Simulation summary

According to HSE, double perovskite La2MgSnO6 has a calculated electronic band gap of 5.81 eV.

At the HSE level, Sn2SeBr2 (R-3m) shows a calculated electronic band gap of 1.24 eV.

At the DD-RSH-CAM with spin-orbit coupling level, AgMg2AlTe4 (I-42m) shows a calculated electronic band gap of 2.98 eV.

At the r2SCANh level, Ag8CuAs7Se16 (P-1) shows a calculated electronic band gap of 0.00 eV.

According to r²SCAN, vanadium iridium carbide (V4Ir4C3) (R-3m) (spin-paired calculation) has a calculated electronic band gap of 0.00 eV.

At the HSE level, potassium indium phosphide (K3InP2) (Ibam) shows a calculated electronic band gap of 1.51 eV.

According to r2SCANh, barium titanium tin oxide (Ba16TiSn7O32) (C2/m) has a calculated electronic band gap of 4.53 eV.

According to B3LYP, PbCd15Se16 (Im-3m) has a calculated electronic band gap of 0.16 eV.

At the r2SCANh level, Ga36AsN35 (P3m1) shows a calculated electronic band gap of 2.46 eV.

At the HSE level, Ca2NBr (R-3m) shows a calculated electronic band gap of 3.55 eV.

According to HSE, barium cadmium oxide (BaCdO2) (Pnma) has a calculated electronic band gap of 2.26 eV.

Experiment gives CuSCN (P63mc) a band gap of 3.6 eV. According to HSE, CuSCN (P63mc) has a calculated electronic band gap of 3.20 eV.

According to r²SCAN, BeCN2 (I-4m2) has a calculated electronic band gap of 4.14 eV.

At the HSE level, yttrium molybdenum nitride (YMoN3) (C2/c) shows a calculated electronic band gap of 3.01 eV.

At the r2SCAN+rVV10 level, GeSi2Se6 (Ibam) shows a calculated electronic band gap of 1.62 eV.

According to HSE, CuHg2GaSe4 (I-42m) has a calculated electronic band gap of 0.48 eV.

At the r²SCAN level, holmium palladium silicide (HoPd2Si) (Pnma) (remark: 4f levels left out) shows a calculated electronic band gap of 0.00 eV.

According to DD-r2SCANH with spin-orbit coupling, potassium sodium selenide (KNaSe) (Pnma) has a calculated electronic band gap of 4.16 eV.

As measured, BeO (P63mc) has a band gap of 10.4 eV. At the HSE level, wurtzite BeO shows a calculated electronic band gap of 9.62 eV.

Experimentally, In2O3 (Ia-3) has a band gap of 2.61 eV. At the evGW0 level, c-In2O3 shows a calculated electronic band gap of 3.05 eV.

Experimentally, NaSbO3 (R-3) has a band gap of 3.6 eV (ilmenite). According to HSE, brizziite (NaSbO3) has a calculated electronic band gap of 4.76 eV.

At the HSE level, InVO4 (P-1) shows a calculated electronic band gap of 4.88 eV.

At the r2SCANh level, In8Al24SbP31 (R3m) shows a calculated electronic band gap of 2.27 eV.

At the HSE level, CuGa2AsTe2 (Cc) shows a calculated electronic band gap of 1.07 eV.

According to HSE, calcium lead oxide (Ca6PbO8) (Fm-3m) has a calculated electronic band gap of 3.46 eV.

According to r²SCAN, zirconium copper arsenide (Zr4Cu3As8) (P-42m) has a calculated electronic band gap of 0.00 eV.

According to HSE, ZnGa2S4 (P-42m) has a calculated electronic band gap of 3.14 eV.

According to HSE, RbBa2Bi5 intermetallic (Cmc21) has a calculated electronic band gap of 0.27 eV.

According to HSE, FeGa8(BF3)(BF4)7 (P1) has a calculated electronic band gap of 2.24 eV.

Measurements on Sr2CaWO6 (P21/c) find an optical gap of 3.6 eV (at room temperature, from the onset of optical absorption). At the HSE level, tetragonal double perovskite Sr2CaWO6 shows a calculated electronic band gap of 4.57 eV.

According to r2SCAN+rVV10, In(SH)S (Pmn21) has a calculated electronic band gap of 1.29 eV.

According to r2SCAN+rVV10, In2Te2Se (Cc) has a calculated electronic band gap of 0.74 eV.